Calculated properties

rSCAN gives Pd3Ir3GeSi2 (space group P-6) a cell volume per atom of 14 Å3/atom.

DFT-LDA gives hexagonal-diamond Ge (space group P63/mmc) a cell volume per atom of 22 Å3/atom. Measurements on Ge (Fd-3m) find a volume of 22.64 Å³/atom (298 K, diffraction).

GFN1-xTB (tight binding) predicts that GaAlP2 (space group P-4m2) ((001) biaxial strain, ε = +1.5%) has a cell volume per atom of 22 Å3/atom.

PET-OMat-S (machine-learned potential) gives hexagonal close-packed Ir a cell volume per atom of 15 Å3/atom. When Ir (Fm-3m) is measured, the volume is 14.15 Å³/atom (diffraction).

PET-OMat-S (machine-learned potential) predicts that In3Al2As2Sb3 (space group R3m) ((0001) biaxial strain, ε = +2%) has a cell volume per atom of 32 Å3/atom.

DFT-LDA gives ZrHfO4 (space group R-3m) a cell volume per atom of 10 Å3/atom.

SevenNet-l3i5 (machine-learned potential) gives EuZnAlP2 (space group P2/m) (remark: doubtful: it relaxed to a cell whose proportions differ from the given one's by over 8%) a cell volume per atom of 20 Å3/atom.

GGA-PBEsol predicts that Ba2BiTaO6 (space group C2/m) has a cell volume per atom of 16 Å3/atom.

GGA-PBEsol predicts that TiWAl6 (space group P4/mmm) has a cell volume per atom of 15 Å3/atom.

DFT-LDA predicts that h-BN (space group P63/mmc) (-2% uniaxial strain along [11-20]) has a cell volume per atom of 9 Å3/atom. In the lab, unstrained BN (P63/mmc) shows a volume of 9.04 Å³/atom (diffraction).

GGA-PBEsol gives CdHgSe2 (space group P3m1) a cell volume per atom of 29 Å3/atom.

GGA-PBEsol predicts that cubic Laves phase LuCo2 has a cell volume per atom of 14 Å3/atom. In experiments on it, the volume is 15.06 Å³/atom (diffraction).

GGA-PBEsol predicts that L10 PtZn ((001) biaxial strain, ε = -2.4%) has a cell volume per atom of 14 Å3/atom. In experiments on unstrained PtZn (P4/mmm), the volume is 14.40 Å³/atom (diffraction).

EAM (force field) gives CoCuAl (space group F-43m) ((111) biaxial strain, ε = +0.5%) a cell volume per atom of 15 Å3/atom.

PET-OMat-S (machine-learned potential) predicts that Zn2CrGe2 (space group Imm2) has a cell volume per atom of 18 Å3/atom.

GGA-PBE gives Ti2TaNbN4 (space group P2/m) (external pressure of 8 GPa) a cell volume per atom of 10 Å3/atom.